When ordered Sn₀.₂₅Ge₀.₂₅Si₀.₅O₂ in #1 (biaxial ε_∥ = +2.4%, (001) plane) is calculated with HSE06@PBE, the calculated smallest direct gap is 5.064 eV.

When TlYSSe in #160 is calculated with r²SCAN, the calculated smallest direct gap is 2.744 eV.

We ran DFT-LDA on ordered Mg₀.₅Zn₀.₅O in #31 (biaxial ε_∥ = -0.8%, (001) plane) and found that its calculated smallest direct gap is 1.728 eV. In experiments on Mg0.5Zn0.5O (alloy, P63mc), the band gap is 4.5 eV (film).

When ordered Cd₀.₅Zn₀.₅Te in #156 ((0001) biaxial strain, ε_∥ = +1%, ε_⊥ = 0) is calculated with r2SCAN0, the calculated smallest direct gap is 2.438 eV.

When GaAlAsSb in R3m (+0.5% uniaxial strain along [0001]) is calculated with GGA-PBE, the calculated smallest direct gap is 0.205 eV.

When MgCd₂S₂Se in #44 is calculated with PW91, the calculated smallest direct gap is 1.577 eV.

We ran PBE0 on Ta2NbSbO10 in Amm2 and found that its calculated smallest direct gap is 5.283 eV.

We ran HSE06@PBE on Ta₃LuO₉ in #11 and found that its calculated smallest direct gap is 5.450 eV.

We ran GW (G0W0@PBEsol) on TiGe in #216 (remark: doubtful: the step to a band edge, which was taken from another method's bands, may not hold here) and found that its calculated smallest direct gap is 0.420 eV.

We ran rSCAN on Cs2NaInF6 in Fm-3m and found that its calculated smallest direct gap is 6.096 eV.

We ran GW (G0W0@PBE) on cubic perovskite lead metastannate (Pmmm initial structure) and found that its calculated smallest direct gap is 3.774 eV. Measurements on PbSnO3 (Fd-3m) find a band gap of 2.8 eV (powder, UV-vis diffuse reflectance).

We ran PBE0 on ordered Hg₀.₅Zn₀.₅Te in #156 (lattice fixed to that of CdZnTe₂) and found that its calculated smallest direct gap is 1.296 eV.

When Sn₂AlLiO₆ in #123 is calculated with r²SCAN, the calculated smallest direct gap is 1.023 eV.

When HfZr₂O₆ in #164 (7.5 GPa) is calculated with WC, the calculated smallest direct gap is 3.687 eV.

We ran r²SCAN on CdCsI₂Br in #47 (ε = +2.4% along [010], all other strain components zero) and found that its calculated smallest direct gap is 1.920 eV.

We ran GW (G0W0@PBEsol) on TiSiC₂ in #156 (biaxial ε_∥ = +2%, (0001) plane) and found that its calculated smallest direct gap is 1.836 eV.